VO2 (Pnma): theory against experiment

### Volume
| source | value | notes |
|---|---|---|
| lab | 11.21 Å³/atom | diffraction |
| DFT-PBE | 13.19 Å³/atom | calculated |

### Density
| source | value | notes |
|---|---|---|
| lab | 4 g/cm³ | paramontroseite, orthorhombic |
| DFT-PBE | 3.48 g/cm³ | calculated |